Task: estimate the r²SCAN+rVV10 result for Ti6Fe4ZnIn [I4/mmm].
Answer: mean atomic volume 14 Å³/atom

Task: estimate the LDA result for HfTa3Nb2C3 [P3m1].
Answer: mean atomic volume 14 Å³/atom

Task: estimate the r²SCAN result for HfNb₂TaN₄ [No. 156].
Answer: mean atomic volume 11 Å³/atom

Task: estimate the PBEsol result for rock salt ZrN [No. 225] (biaxial ε∥ = -0.8%, (110) plane).
Answer: mean atomic volume 12 Å³/atom
When unstrained ZrN (Fm-3m) is measured, the volume is 11.99 Å³/atom (diffraction).

Q: What does r²SCAN+rVV10 give for H₈N₂IBr [No. 99]?
A: The mean atomic volume is 12 Å³/atom.

Task: estimate the PBEsol+D3 result for PH₂F₃ [No. 63].
Answer: mean atomic volume 10 Å³/atom

Task: estimate the HSE06 result for SrCaS₄ [No. 13].
Answer: mean atomic volume 25 Å³/atom

Q: What does PBEsol give for Ti₂Zr₂BiSb [No. 63]?
A: The mean atomic volume is 21 Å³/atom.